{"formula": "silicon disulfide", "sg": "P4_2/nmc", "xc": "HLE17", "calculated lowest direct bandgap [eV]": 2.796}
{"formula": "SiCl2F3I", "sg": "Cmce", "xc": "rVV10", "calculated lowest direct bandgap [eV]": 2.176}
{"formula": "Ta2Ni2AlIn intermetallic", "sg": "P-4m2", "case": "fixed Ta2Pt2AlIn cell", "xc": "HSE06", "calculated lowest direct bandgap [eV]": 0.292, "modulus of rigidity (Hill average) [GPa]": 64.33, "VRH-averaged elastic modulus E [GPa]": 153.6, "elastic constant C11 [GPa]": 171.2, "elastic constant C12 [GPa]": 41.46, "elastic constant C13 [GPa]": 39.46}
{"formula": "AgBr3 (silver bromide)", "sg": "R-3m", "xc": "PBEsol0", "calculated lowest direct bandgap [eV]": 1.982}
{"formula": "Zn2Sb2O7", "sg": "C2/m", "case": "+2.4% uniaxial strain along [001]", "xc": "QSGW", "calculated lowest direct bandgap [eV]": 5.251}
{"formula": "C2N2Te2", "sg": "P212121", "case": "at 1 GPa", "xc": "HSE06+D3", "calculated lowest direct bandgap [eV]": 3.087}
{"formula": "lanthanum arsenate", "sg": "I4_1/amd", "xc": "HSE06", "calculated lowest direct bandgap [eV]": 6.124, "modulus of rigidity (Hill average) [GPa]": 38.71, "VRH-averaged elastic modulus E [GPa]": 104.3, "elastic constant C11 [GPa]": 194.3, "elastic constant C12 [GPa]": 30.10, "elastic constant C13 [GPa]": 84.83}
{"formula": "Rb2MgIBr3", "sg": "Immm", "case": "under an applied pressure of 6 GPa", "xc": "evGW0@PBEsol", "calculated lowest direct bandgap [eV]": 6.594}
{"formula": "Mg4La4N4SO3", "sg": "Cm", "case": "biaxial ε_∥ = +1.5%, (001) plane", "xc": "HSE06", "calculated lowest direct bandgap [eV]": 1.980, "E_strain [meV atom⁻¹]": 2.579, "average in-plane normal stress (+ tensile, − compressive) [GPa]": 1.500}
{"formula": "Zn3P2O8", "sg": "P-1", "case": "uniaxial strain ε = -1.5% along [010]", "xc": "HSE06", "calculated lowest direct bandgap [eV]": 5.550, "hole eff. mass (directional harmonic avg.) [m₀]": 1.766, "E_strain [meV atom⁻¹]": 0.618, "tension-positive uniaxial stress [GPa]": -1.131}
{"formula": "LiCd2GaS4 (lithium cadmium gallium sulfide)", "sg": "I-42m", "xc": "PBE0", "calculated lowest direct bandgap [eV]": 3.727}
{"formula": "CaH2", "sg": "Fm-3m", "case": "-1% biaxial strain in the (001) plane", "xc": "r2SCAN0", "calculated lowest direct bandgap [eV]": 5.208, "E_strain [meV atom⁻¹]": 1.152, "average in-plane normal stress (+ tensile, − compressive) [GPa]": -1.179}
{"formula": "C10H6N2O2", "sg": "P-1", "xc": "vdW-DF-cx", "calculated lowest direct bandgap [eV]": 1.912}
{"formula": "In5Ga3S8 (indium gallium sulfide)", "sg": "P3m1", "xc": "r2SCAN+D3(BJ)", "calculated lowest direct bandgap [eV]": 1.368}
{"formula": "wurtzite-derived Mg2SbN3", "xc": "DD-r2SCANH", "calculated lowest direct bandgap [eV]": 3.196}
{"formula": "BaSb (barium antimonide)", "sg": "P-62m", "xc": "vdW-DF-cx", "remark": "doubtful: the gap is so narrow that the bands may be crossed or inverted", "calculated lowest direct bandgap [eV]": 0.449}
{"formula": "MgLaAlO4 (magnesium lanthanum aluminum oxide)", "sg": "Aem2", "xc": "HSE06", "calculated lowest direct bandgap [eV]": 4.208}
{"formula": "Ge2H6O2S", "sg": "Cmcm", "xc": "HSE06+D3", "calculated lowest direct bandgap [eV]": 4.346, "hole eff. mass (directional harmonic avg.) [m₀]": 1.569}
{"formula": "CsRbAs2O5", "sg": "P1", "xc": "r2SCAN", "calculated lowest direct bandgap [eV]": 4.627}
{"formula": "Pb4Te2SSe", "sg": "Cm", "xc": "HSE06", "calculated lowest direct bandgap [eV]": 1.403}
{"formula": "AgGa4AlSe8", "sg": "P-42m", "case": "on the lattice of AgIn4AlSe8", "xc": "MS2", "calculated lowest direct bandgap [eV]": 0.699}
{"formula": "GeSb2S4", "sg": "R3m", "xc": "PBEsol0", "remark": "doubtful", "calculated lowest direct bandgap [eV]": 0.589}
{"formula": "CaPbHgO2Cl2", "sg": "Cm", "xc": "rSCAN", "calculated lowest direct bandgap [eV]": 3.181}
{"formula": "BaMoS4 (barium molybdenum sulfide)", "sg": "I4_1/a", "xc": "HSE06", "calculated lowest direct bandgap [eV]": 1.960}
{"formula": "fcc Ar", "sg": "Fm-3m", "xc": "HISS", "calculated lowest direct bandgap [eV]": 11.06, "lab value": "band gap 14.15 eV"}
{"formula": "Zn2TiO4", "sg": "P4322", "xc": "HSE06", "calculated lowest direct bandgap [eV]": 4.215, "lab value": "Zn2TiO4 (cubic inverse spinel, Fd-3m): optical gap 3.56 eV (direct Tauc plot, phase assigned within multiphase powder, diffuse reflectance Tauc plot)"}
{"formula": "HMgOF", "sg": "Pmn2_1", "xc": "SCAN0", "calculated lowest direct bandgap [eV]": 8.118}
{"formula": "C5H5N3O", "sg": "P-1", "xc": "r2SCAN+D3(BJ)", "calculated lowest direct bandgap [eV]": 2.663}
{"formula": "BaLu2PdO5", "sg": "P4/mbm", "xc": "r2SCAN", "calculated lowest direct bandgap [eV]": 2.437}
{"formula": "LiSr2AgO4", "sg": "P4/mmm", "xc": "GW (G0W0 from LDA)", "calculated lowest direct bandgap [eV]": 2.478}
{"formula": "MgCd5ZnTe7", "sg": "R3m", "case": "-2% uniaxial strain along [11-20]", "xc": "PBEsol", "calculated lowest direct bandgap [eV]": 0.696}
{"formula": "CuInSiTe4", "sg": "I-4", "xc": "PBEsol+D3(BJ)", "calculated lowest direct bandgap [eV]": 0.971}